Calculated properties

HISS predicts that Fe1 Mn2 Ni9 (P-3m1) has a net spin moment of 1.44 μ_B/atom.
rev-vdW-DF2 gives S6 Sn1 Ta1 V1 (P-31c) a net spin moment of 0.11 μ_B/atom.
GGA-PBEsol predicts that C6 Mn2 N6 Ru1 (P-31m) has a net spin moment of 0.00 μ_B/atom.
OFR2 predicts that Co5 Pd2 Pt2 (C2/m) has a net spin moment of 1.17 μ_B/atom.
HSE predicts that GdCuAl4Ge2 (R-3m) has a net spin moment of 0.88 μ_B/atom.
GGA-PBEsol gives Mg2 Pu1 (Fd-3m) a net spin moment of 2.05 μ_B/atom.
GGA-PBEsol predicts that GeRhF6 (R-3) has a net spin moment of 0.12 μ_B/atom.
optB88-vdW gives Ba3 Fe1 O9 Ta2 (P-3m1) (+3% biaxial strain in the (0001) plane) a net spin moment of 0.27 μ_B/atom.
r2SCAN+SOC gives Co3 Ir1 Ni1 (Imm2) (-1% biaxial strain in the (010) plane) a net spin moment of 0.00 μ_B/atom.
HSE gives CoNi7B4 (Cmm2) a net spin moment of 0.29 μ_B/atom.
GGA-PBEsol gives Co4 Ga2 Mg1 W1 (P4/mmm) a net spin moment of 0.27 μ_B/atom.
r²SCAN gives Ir2CoPtSi2 (P3m1) a net spin moment of 0.22 μ_B/atom.
N12 predicts that Co3 Cu1 Ni2 (P3m1) (on the lattice of Co3PtNi2) has a net spin moment of 0.98 μ_B/atom.
GGA-PBEsol predicts that Co2 Fe1 Hf3 (P-3m1) (+4.5% shear strain between [11-20] and [1-100]) has a net spin moment of 0.29 μ_B/atom.
LDA (VWN) predicts that Ga1 Rh3 (Fm-3m) has a net spin moment of 0.00 μ_B/atom.
HSE predicts that Cu1 O6 Zn5 (P3m1) has a net spin moment of 0.08 μ_B/atom.
vdW-DF-C09 predicts that VAu3 (Pm-3m) has a net spin moment of 0.85 μ_B/atom.
PBEsol+SOC predicts that Co2 Rb1 Se2 (I4/mmm) (on the lattice of CsCo2Se2) has a net spin moment of 0.39 μ_B/atom.
GAM gives TmCuGe (P63mc) (+2.4% uniaxial strain along [11-20]) a net spin moment of 0.44 μ_B/atom.
PBEsol+SOC gives Gd1 Li1 Mg2 (I4/mmm) a net spin moment of 0.00 μ_B/atom.
Experimentally, unstrained FeCo2Ga (Fm-3m) has a saturation moment per atom of 1.3 μB (low temperature compared to Tc, SQUID magnetometry). r²SCAN gives L21 FeCo2Ga (+1.6% biaxial strain in the (001) plane) a net spin moment of 1.30 μ_B/atom.
TASK gives Br2 Cu1 H4 O4 Pb2 (P4mm) (on the lattice of H4Pb2CuO4Cl2) a net spin moment of 0.08 μ_B/atom.
GGA-PBEsol gives Hf4NbFe5 (P4/mmm) (spins alternating (110) planes) a net spin moment of 0.00 μ_B/atom.
r²SCAN predicts that Ba2 Co1 La1 O6 (Fm-3m) has a net spin moment of 0.20 μ_B/atom.
MS2 predicts that Au2 Mn1 Sn1 (Fm-3m) (-1.5% uniaxial strain along [111]) has a net spin moment of 1.07 μ_B/atom.
r²SCAN predicts that RuCo3Ni4Ge4 (P3m1) has a net spin moment of 0.30 μ_B/atom.
optB88-vdW+SOC gives Al1 Cu6 Ti5 (Immm) a net spin moment of 0.33 μ_B/atom.
In the lab, As1 Te1 U1 (I4/mmm) shows a saturation moment per atom of 0.43 μB (magnetization). N12 predicts that As1 Te1 U1 (P4/nmm) has a net spin moment of 0.79 μ_B/atom.
DFT-LDA predicts that MnTe2 (Cmce) (-0.8% biaxial strain in the (001) plane) has a net spin moment of 0.73 μ_B/atom.
HSE gives Cu3 Ni1 Pt2 (Pmmm) a net spin moment of 0.26 μ_B/atom.
GAM gives Au3 Cu1 Ni8 (P-6m2) (remark: doubtful) a net spin moment of 0.36 μ_B/atom.
BEEF-vdW gives Cu1 I1 Ni2 O6 (R3) a net spin moment of 0.41 μ_B/atom.